DFT results

* tetragonal GaAl₇As₈ (No. 115): PET-OMat-S+D3(BJ) (machine-learned potential) cell volume per atom 22.8 Å3/atom
* rhombohedral La₃ScO₆ (No. 146): PET-OMAD-S+D3(BJ) (machine-learned potential) cell volume per atom 16.9 Å3/atom
* rhombohedral TiSi₃O₈ (No. 160), R3m ordering, 50% unlike pairs: SevenNet-0+D3(BJ) (machine-learned potential) cell volume per atom 18.9 Å3/atom
* 2H-SnS2 (P-3m1), +2.4% biaxial strain in the (0001) plane: SevenNet-0+D3(BJ) (machine-learned potential) cell volume per atom 23.2 Å3/atom
* orthorhombic Hf₃TiC₄ (No. 47), (001)-plane biaxial strain: -1%: DFT (PBEsol) cell volume per atom 11.5 Å3/atom
* tetragonal LiCdH₂ (No. 123): r2SCAN+D3(BJ) cell volume per atom 11.5 Å3/atom
* tetragonal In₅N₂Sb₃ (No. 119), (001)-plane biaxial strain: +0.8%: DFT (PBE) cell volume per atom 27.0 Å3/atom
* alpha-quartz silica (No. 154), -3.6% axial strain in the [0001] direction: DFT (PBE) cell volume per atom 13.1 Å3/atom; vs measured: unstrained SiO2 (P3121): volume 12.58 Å³/atom (diffraction)
* trigonal CdZnSSe (No. 156): PET-OMat-S (machine-learned potential) cell volume per atom 24.9 Å3/atom
* orthorhombic PtNiAl₂ (No. 31), (100)-plane biaxial strain: -3%: DFT (PBE) cell volume per atom 13.6 Å3/atom
* monoclinic NiSnP₂O₈ (No. 12): PET-OMat-S (machine-learned potential) cell volume per atom 11.7 Å3/atom
* cubic Eu₃Ni₄In₄ (No. 217): MACE-MPA-0 (machine-learned potential) cell volume per atom 22.5 Å3/atom
* tetragonal cerium arsenate (No. 88): DFT (PBEsol) cell volume per atom 12.7 Å3/atom; vs measured: CeAsO4 (P21/c): volume 13.64 Å³/atom (293 K, diffraction)
* trigonal Ta₅MoC₃N₃ (No. 156), -1% axial strain in the [11-20] direction: DFT-LDA cell volume per atom 10.3 Å3/atom
* hexagonal Zr₂Mn₁₂GaSn₁₁ (No. 187): DFT (PBE) cell volume per atom 17.1 Å3/atom
* cubic MgAg₂In (No. 225): DFT (PBE) cell volume per atom 19.4 Å3/atom